Calculations on Sr5In [R32] with PBEsol yield a volume of 43.6 Å³ per atom. With MACE-MPA-0+D3(BJ) (machine-learned potential), we obtain for In2GaAlP4 [Cm] a volume of 23.0 Å³ per atom. With SevenNet-0 (machine-learned potential), we obtain for CaBi2S3O [Cm] a volume of 25.6 Å³ per atom. Calculations on V5Mo [P-3m1] (under biaxial strain of +2.4% in the (0001) plane) with r2SCAN+D3(BJ)-ATM yield a volume of 13.6 Å³ per atom. With PET-OMat-S (machine-learned potential), we obtain for BeCu2Cl4 [I-42m] (under 16 GPa pressure) a volume of 15.5 Å³ per atom. With PBEsol, we obtain for RbCsMgBr4 [I4mm] a volume of 34.7 Å³ per atom. Calculations on Ti2CuAg3 [P-6m2] with PBEsol yield a volume of 15.6 Å³ per atom. With Stillinger-Weber (force field), we obtain for HgZnS2 [P3m1] a volume of 22.3 Å³ per atom. Calculations on dinickel boride [P63/mmc] with HSE06 yield a volume of 9.1 Å³ per atom. In experiments on Ni2B (I4/mcm), the volume is 8.82 Å³/atom (diffraction). With HSE06, we obtain for Ru2Al3 [I4/mmm] (-4.5% biaxial strain in the (110) plane) a volume of 12.6 Å³ per atom. Calculations on Mn2P [I4/mcm] with LDA yield a volume of 10.2 Å³ per atom. Measurements on Mn2P (P-62m) find a volume of 12.26 Å³/atom (diffraction). Calculations on Cd5MgS4Te2 [P3m1] with PBEsol yield a volume of 27.2 Å³ per atom. With PET-OMat-S+D3(BJ) (machine-learned potential), we obtain for Bi4Sb2S3 [P-3m1] a volume of 28.0 Å³ per atom. With HISS, we obtain for Ta5Si [R-3m] a volume of 17.7 Å³ per atom. With optPBE-vdW, we obtain for TaNb2S6 [Cm] a volume of 20.3 Å³ per atom. Calculations on VRuAgAu [Pmmm] with PET-OMat-S (machine-learned potential) yield a volume of 15.6 Å³ per atom. Calculations on Rb2PdS2 [Immm] (ε_[100] = +1%, uniaxial) with PET-MAD-S 1.6 (machine-learned potential) yield a volume of 26.5 Å³ per atom. Calculations on AgSi [P21/m] with PET-OMat-S (machine-learned potential) yield a volume of 17.8 Å³ per atom. Calculations on AlHfNbO6 [P-31c] with SevenNet-0 (machine-learned potential) yield a volume of 11.1 Å³ per atom. Calculations on MgHgSe2 [P-4m2] with r2SCAN yield a volume of 27.8 Å³ per atom. Calculations on LaPt4Pd [F-43m] with TM yield a volume of 17.9 Å³ per atom. Calculations on Mg3Cu3S4Te2 [P3m1] (under 2 GPa pressure) with PET-OMat-S (machine-learned potential) yield a volume of 22.1 Å³ per atom. With PBEsol, we obtain for ScLaPt2Al2 [P-3m1] (under 4 GPa pressure) a volume of 18.9 Å³ per atom. Calculations on Na2PbHgCl6 [R3] (-1.5% uniaxial strain along [1-100]) with PBEsol yield a volume of 26.5 Å³ per atom.